Simulation summary

orthorhombic V3Co6Zn2Ga (space group Immm, orthorhombic) / PET-OMat-S (machine-learned potential) / volume: 12 Å³ per atom
monoclinic FeAuBi3 (space group P21/m, monoclinic) / r2SCAN / volume: 25 Å³ per atom
wurtzite-derived Zn2PN3, uniaxial strain ε = -2% along [100] / PBEsol / volume: 10 Å³ per atom
Ir5Rh3 (space group P4/mmm) / BEEF-vdW / volume: 14 Å³ per atom
rhombohedral niobium gallium carbide (Nb2GaC) (space group R-3m, rhombohedral) / PBEsol / volume: 14 Å³ per atom
rhombohedral ordered Mg0.75Zn0.25Se (space group R-3m, rhombohedral) / r2SCAN+D3(BJ) / volume: 20 Å³ per atom
CdInGaSe2Te2 (space group C2), +2.4% uniaxial strain along [001] / MACE-MPA-0 (machine-learned potential) / volume: 33 Å³ per atom
hexagonal MgRh5 (space group P-62m, hexagonal), +2% biaxial strain parallel to (0001) / HSE03 / volume: 14 Å³ per atom
GaAlN2 (space group Pmm2) / PBEsol / volume: 11 Å³ per atom
trigonal GeZr2S3Se3 (space group P3m1, trigonal), +0.75% biaxial strain parallel to (10-10) / r2SCAN+rVV10 / volume: 23 Å³ per atom
trigonal InGa2AsSb2 (space group P3m1, trigonal), -1.2% biaxial strain parallel to (0001) / SevenNet-0 (machine-learned potential) / volume: 30 Å³ per atom
orthorhombic BaSrMgSb2 (space group Cmc21, orthorhombic) / HSE06 / volume: 36 Å³ per atom
Hf2O (space group P42/mnm) / r2SCAN / volume: 15 Å³ per atom
trigonal ordered HfS1.5Te0.5 (space group P3m1, trigonal) / rVV10 / volume: 25 Å³ per atom
ZrTaNb (space group I4mm) / r2SCAN-L / volume: 20 Å³ per atom
tetragonal Ti2TaMo3 (space group P4mm, tetragonal) / PBEsol / volume: 16 Å³ per atom
triclinic NbMoRuNi (space group P-1, triclinic) / r2SCAN+rVV10 / volume: 14 Å³ per atom
tetragonal PdNiGe (space group P4/nmm, tetragonal), uniaxial strain ε = +0.5% along [001] / SevenNet-l3i5 (machine-learned potential) / volume: 14 Å³ per atom
orthorhombic ordered Mg0.5Cd0.25Zn0.25Te (space group Pmm2, orthorhombic) / HSE06 / volume: 33 Å³ per atom
monoclinic CdHg5Se2Te4 (space group Cm, monoclinic) / Stillinger-Weber (force field) / volume: 32 Å³ per atom
orthorhombic Nb3W5 (space group Pmm2, orthorhombic) / PBEsol / volume: 17 Å³ per atom
chalcopyrite AGSe (space group I-42d, tetragonal) / r2SCAN+D3(BJ) / volume: 24 Å³ per atom [observed: volume = 24.26 Å³/atom (diffraction)]
hexagonal PtPd3 (space group P-6m2, hexagonal) / MS0 / volume: 15 Å³ per atom
rock-salt titanium nitride (space group Fm-3m, cubic), +1% biaxial strain parallel to (111) / LDA / volume: 9 Å³ per atom [observed: unstrained TiN (Fm-3m): volume = 9.49 Å³/atom (diffraction)]